Computed values

At the DFT-PBEsol level, Ca₆GeN₂Si (Fm3̄m) shows a calculated band gap of 0.00 eV.
At the GW (G₀W₀@PBE) level, ZrSSe (P3m1) shows a calculated band gap of 1.11 eV. In experiments on ZrSSe (alloy, P-3m1), the band gap is 1.32 eV (optical absorption).
According to DFT (LDA), PtReSe₄ (P3m1) has a calculated band gap of 0.00 eV.
At the LAK level, Ta₃W (P4/mmm) shows a calculated band gap of 0.00 eV.
According to DFT-r2SCAN, BiGe₂Sb₃Te₈ (Pm) (shear strain of +4.5% between the [100] and [010] directions) has a calculated band gap of 0.00 eV.
At the PBE+D3(BJ) level, ReSe₄W (Cm) (+1.6% biaxial (100) strain at constant perpendicular cell length) shows a calculated band gap of 0.00 eV.
At the HSE06@PBE level, ZnSO4 (F-43m) shows a calculated band gap of 6.20 eV.
According to rSCAN, Ti3Al5 (Pmmm) (+3% biaxial strain in the (001) plane) has a calculated band gap of 0.00 eV.
At the GW (G₀W₀@PBE) level, Si (silicon) (pressure: 8 GPa) shows a calculated band gap of 0.97 eV. Experiment gives Si (diamond structure, Fd-3m) at ambient pressure a band gap of 1.12 eV.
At the LAK level, AlN₄Sc₂Y (Pm) shows a calculated band gap of 2.21 eV.
According to SCAN, In (indium) (P6/mmm) has a calculated band gap of 0.00 eV. In experiments on In (I4/mmm), the band gap is 0 eV (a metal, no gap).
According to optB88-vdW, Hf₂N₄TiZr (P2/m) (+1% isotropic strain within the (001) plane) has a calculated band gap of 0.00 eV.
According to revPBE, Cu₂HfSe₄Zn (I4̄2m) (pressure: 4 GPa) has a calculated band gap of 1.03 eV.
At the DFT-HSE06 level, Bi₂O₂S (bismuth oxysulfide) (I4/mmm) shows a calculated band gap of 1.51 eV.
According to DFT-PBEsol, ordered Mg₀.₇₅Zn₀.₂₅O (Pm3̄m) has a calculated band gap of 2.22 eV.
At the DFT-PBEsol level, HfO₄W (Pc) (pressure: 4 GPa) shows a calculated band gap of 0.00 eV.
At the DFT-HSE06 level, Hf₂MgO₆Zn (R3) shows a calculated band gap of 6.46 eV.
According to DFT-r2SCAN, β-MoGe2 (I4/mmm) (-1% biaxial strain in the (001) plane) has a calculated band gap of 0.00 eV. In experiments on unstrained MoGe2 (phase not stated), the band gap is 0 eV (metallic, no gap).
According to optB88-vdW, GeO₆SiTi (P2) has a calculated band gap of 4.17 eV.
According to DFT-PBEsol, NaLaZr2O6 (I-42m) (at 4 GPa) has a calculated band gap of 3.76 eV.
According to DFT-HSE06, In4Al2P3Sb3 (Cm) has a calculated band gap of 0.81 eV.
According to HSEsol, GaYN2 (Pmc21) has a calculated band gap of 2.23 eV.
According to HSE03, Na3AsSe3 (P213) (-2.4% biaxial strain in the (001) plane) has a calculated band gap of 2.63 eV.
At the DFT-HSE06 level, O3-NaO₂Rh (-0.75% isotropic strain within the (0001) plane) shows a calculated band gap of 3.26 eV. In the lab, unstrained NaO2Rh (R-3m) shows a band gap of 1.8 eV (298 K, UV-vis diffuse reflectance).
At the DFT-PBEsol level, Al₂NV₃ (P4₁32) (constrained to the V₃Ga₂N lattice) shows a calculated band gap of 0.00 eV.
At the PBE+D3(BJ) level, PbCdI4 (P3m1) shows a calculated band gap of 1.91 eV.
According to DFT-HSE06, AgInO (F4̄3m) has a calculated band gap of 0.00 eV.
According to B3LYP, ZrCoBi (F-43m) (-1.5% uniaxial strain along [110]) has a calculated band gap of 1.82 eV.
According to LAK, CaPd2Si2 (I4/mmm) (on the lattice of YPd2Si2) has a calculated band gap of 0.00 eV.
According to HSE06@PBE, Bi₂KLiO₆ (R3) has a calculated band gap of 0.93 eV.
At the DFT-PBE level, D023 HfAl3 (I4/mmm) (at 5 GPa) shows a calculated band gap of 0.00 eV. Experiment gives HfAl3 (I4/mmm) at ambient pressure a band gap of 0 eV (metallic, no gap).
At the HSE06@PBE level, InP (indium(III) phosphide) (+2% isotropic strain within the (001) plane) shows a calculated band gap of 0.81 eV. Experiment gives unstrained InP (cubic (-43m), F-43m) a band gap of 1.35 eV.